First-principles data

* SnBiSbSe4, cadmium replacing bismuth (Cd_{Bi}) in a sheet, 1 in 4: r2SCAN meta-GGA length of lattice vector a 4.113 Å, vertical height h between the lowest and highest atoms 10.43 Å, doped-site bond distance d_avg, averaged over the 6 nearest neighbours 2.921 Å, areal strain based on area per atom -1.018 %
* wurtzite GaN, (10-10) surface, 5.5 Å film: HSE06@PBE EA 3.48 eV [observed: electron affinity = 4.06 eV ((10-10) face, scanning tunnelling spectroscopy in vacuum)]
* Hf5Zr3Si8 [C2]: r2SCAN meta-GGA electronic density of states near the Fermi level (within about 0.4 eV) 0.299 states/eV per atom
* α-NaFeO2-type KBiS2: HSE06 hybrid DFT calculated minimum direct energy gap 2.468 eV [observed: KBiS2 (alloy, Fm-3m): band gap = 1.23 eV (diffuse reflectance)]
* TiTaSi4 [F222, orthorhombic]: DFT (PBEsol) ΔE_f -0.63 eV per atom
* PbBr2 [P3m1, trigonal], two-dimensional (2D) nanosheet, 1 layer: DFT-LDA calculated minimum direct energy gap 3.114 eV [observed: bulk PbBr2 (Pnma): optical gap = 3.93 eV (8 K, two-photon excitation spectroscopy)]
* SnGeSi4N8 [Pm, monoclinic], neutral missing nitrogen atom (v_{N}) (site 7 of 8), 28-atom cell: DFT-LDA (remark: doubtful: the moment doesn't fit the electron count, so bands are partly filled on this k-mesh) calculated largest spacing between adjacent energy levels near the Fermi level 1.450 eV, calculated energy of the lowest unoccupied state relative to the highest occupied state 0.000 eV
* beta-MoGe2 [I4/mmm], (101) surface, 15.5 Å film: PET-OMat-S (machine-learned potential) γ_surf 1.45 J/m2
* AlBN2 [Amm2, orthorhombic]: GW (G0W0 from PBE) calculated bandgap 4.45 eV
* CaZn2As2 [P-3m1, trigonal], (10-11) surface, 9.7 Å film: DFT (PBE) γ_surf 0.69 J/m2
* hexagonal-diamond Ge [P63/mmc], (11-20) surface, 10.0 Å film, hydrogen-capped: SevenNet-l3i5+D3(BJ) (machine-learned potential) γ (relative to bulk and molecular H2) 0.593 J/m2
* BiSbTe3 [R3m, rhombohedral], two-dimensional (2D) nanosheet, 2 layers: LDA (VWN) calculated bandgap 0.41 eV
* ordered InP0.4As0.6 [Imm2, orthorhombic]: LAK (remark: doubtful: it includes the strain energy of another functional's geometry) ΔE_f -0.44 eV per atom
* PbHfO3 [Pbam], neutral Pb vacancy (8-fold site), 40-atom cell, from the pure elements: DFT (PBEsol) energy of formation 4.25 eV
* HfO2 [P2_12_12, orthorhombic]: DFT (PBEsol) average volume per atom 10.7 A^3/atom [observed: HfO2 (P21/c): volume = 11.53 Å³/atom (diffraction)]
* tetradymite-type Sb2SeTe2 [R-3m, rhombohedral], two-dimensional (2D) nanosheet, 2 layers: HSE06 hybrid DFT VBM depth below vacuum 4.92 eV
* Al6P4AsSb [Cm, monoclinic], silicon replacing phosphorus (Si_{P}) (site 2 of 4), 1 in 12: PET-OMat-S+D3(BJ) (machine-learned potential) substitution energy 2.04 eV
* ordered W0.5Mo0.5N [Imm2, orthorhombic]: DFT-LDA electronic density of states near the Fermi level (within about 0.2 eV) 0.525 states/eV per atom, avg. Fermi velocity v_F 5.838 10⁵ m/s
* monoclinic AlGaO3 [C2/m, monoclinic], (1 0 0) surface, 11.8 Å film: DFT (PBEsol) γ_surf 0.56 J/m2
* rutile TiO2 [P42/mnm], (001) surface, 5.9 Å film: DFT (PBE) γ_surf 0.86 J/m2 [observed: TiO2 (rutile, P42/mnm): mean surface energy = 2.2 J/m² (calorimetry)]
* HfTiCo3GeSi3 [Pm, monoclinic]: MACE-MPA-0 (machine-learned potential) (remark: doubtful: it relaxed to a cell whose proportions differ from the given one's by over 8%) average volume per atom 13.6 A^3/atom
* BaGeF6 [R-3m], (11-20) surface, 7.5 Å film: PBE+D3 VBM depth below vacuum 9.08 eV
* K2Pb3C3O9F2 [P6_3/mmc, hexagonal], two-dimensional (2D) nanosheet, 1 layer: PBE+D3(BJ) calculated bandgap 3.23 eV [observed: bulk K2Pb3C3O9F2 (P63/mmc): optical gap = 4.32 eV (powder, UV-vis diffuse reflectance)]
* MoCrS4 [P-6m2], As substituting for S (next to 3 Cr), 25% As: rVV10 total magnetization of the cell 0.980 μB, maximum spin magnetic moment on a single atom 0.872 μB
* ScCuSTe [Pmm2, orthorhombic], lead replacing scandium (Pb_{Sc}), 1 in 8: r2SCAN meta-GGA substitution energy 4.21 eV
* NiPt [P-6m2, hexagonal], (11-20) surface, 6.7 Å film: vdW-DF-cx electronic density of states near the Fermi level (within about 0.2 eV) 1.700 states/eV per atom, spin polarisation in the vicinity of the Fermi level -48.44 %, maximum spin magnetic moment on a single atom 0.802 μB
* ScNbS2Se2 [P3m1, trigonal], bismuth replacing selenium (Bi_{Se}) (next to 3 Nb), 1 in 8: DFT (PBE) electronic density of states near the Fermi level (within about 0.4 eV) 0.476 states/eV per atom
* CdSnTe3 [R3m, rhombohedral], (11-20) surface, 4.4 Å film: PET-OMat-S (machine-learned potential) γ_surf 0.00 J/m2
* ScInGa2O6 [P-3m1, trigonal], (10-10) surface, 5.7 Å film: DFT (PBE) calculated minimum direct energy gap 2.204 eV
* Ta2O5 [Pmmn, orthorhombic]: DFT (PBE) length of lattice vector a 3.871 Å, unit-cell parameter b 13.13 Å, cell length c 3.898 Å, D_calc 7.411 g cm⁻³, nearest-neighbor distance averaged over all atoms 1.930 Å, minimum distance between any two atoms 1.897 Å [observed: Ta2O5 (phase not stated): density = 8.2 g/cm³ (printed as specific gravity)]
* Hf2ZrTiO8 [I-4, tetragonal]: GLLB-SC calculated bandgap 5.76 eV
* CoNi3 [I4/mmm], (100) surface, 5.2 Å film: DFT (PBEsol) work function 4.98 eV